When K3PS4 (space group Pnma) is calculated with DFT (r2SCAN), the compression modulus is 19 GPa.
We ran DD-r2SCANH with spin-orbit coupling on the molybdenum manganese phosphide MoMn2P12 (space group C2/c) and found that its calculated bandgap is 0.50 eV.
We ran r2SCAN+rVV10 on the barium indium niobium oxide Ba2InNbO6 (space group Fm-3m) and found that its net magnetic moment μ is 0.00 μB per atom.
We ran DFT (r2SCAN) on the (111) surface of Sc3Zn3O (space group Fd-3m) and found that its γ_surf is 1.54 J m⁻².
When Cd4TeSe3 (space group Pmm2) is calculated with hybrid DFT (HSE06), the ΔHf is -0.71 eV atom⁻¹.
When the copper zirconium telluride Cu2ZrTe3 (space group C2/m) is calculated with DFT (r2SCAN), the V/N is 25.4 A^3/atom.
We ran G0W0@r2SCAN on Sc6IrO12 (space group R-3) (start: r²SCAN) and found that its Eg (G0W0/r2SCAN) is 1.88 eV, its G0W0/r2SCAN lowest spin-allowed direct bandgap is 1.90 eV, its CBM exchange splitting ΔEex (G₀W₀/r²SCAN) is 0.00 eV and its valence band edge spin splitting (G0W0 on r2SCAN) is 0.00 eV.
When the yttrium aluminum rhodium oxide Y24Al7RhO48 (space group P1) is calculated with DFT (r2SCAN) (remark: the magnetic order is undecided), the maximum local magnetic moment is 0.94 μB, the saturation magnetization is 0.02 T and the energy of the lowest non-ferromagnetic order relative to the ferromagnetic state is 0.0 meV per magnetic atom.
When Dy3Rh2Ga9 (space group Immm) is calculated with DFT (r2SCAN), the compression modulus is 111 GPa.
When the (010) surface of Cd2BeO3 (space group Cmc21) is calculated with DFT (r2SCAN), the γ_surf is 0.98 J m⁻².
When intermetallic SmRh2Zn3 (space group P6/mmm) is calculated with r2SCAN+rVV10, the shear modulus of elasticity is 48 GPa and the elastic modulus is 129 GPa.
We ran r2SCANh on the silver copper sulfide Ag3CuS2 (space group I41/a) and found that its V/N is 19.3 A^3/atom. As measured, Ag3CuS2 (I41/amd) has a volume of 18.41 Å³/atom (diffraction).
We ran r2SCAN+rVV10 on Zn(SH)Br (space group P63mc) and found that its net magnetic moment μ is 0.00 μB per atom.
We ran r2SCAN+rVV10 on the magnesium zinc oxide Mg4ZnO5 (space group I4/m) and found that its crystallographic density Dx is 4.33 g/cm3, its E_hull (compound itself excluded from the hull) is 13 meV atom⁻¹ and its crystal binding energy relative to isolated atoms is 5.06 eV atom⁻¹.
When V6Ga2C4S (space group P3m1) (non-spin-polarized) is calculated with DFT (r2SCAN), the V/N is 11.1 A^3/atom.
When the copper zinc gallium sulfide CuZn2GaS4 (space group I-42m) is calculated with the study of doping limits (r2SCAN+rVV10, against HSE06's band edges), the n-type doping limit (E_CBM − EF) is 0.912 eV and the p-type pinning energy relative to the VBM is 0.35 eV.